crystal; symmetry; case; measured; theory; volume [Å³ per atom]
chalcopyrite CuInSe2; -; +0.8% biaxial strain in the (110) plane; unstrained CuInSe2 (I-42d): volume = 24.26 Å³/atom (diffraction); DFT-PBEsol; 24.3
HgMg2Se5Zn2; R3m; -; -; r2SCAN+SOC; 25.4
C2GaPTa4; P-6m2; -; -; MS-B86bl; 13.8
BrHgI2; P1; -; -; HSE06+D3; 41.7
B3InP2Sb2; P3m1; -; -; HISS; 17.7
Al2AsIn3Sb4; R3m; -; -; DFT-r2SCAN; 31.4
O8Sc4Ti; C2/m; +0.75% biaxial strain in the (010) plane; -; DFT-r2SCAN; 12.3
Au2Bi3Ca6Cu; Immm; -; -; PBEsol+D3(BJ); 24.6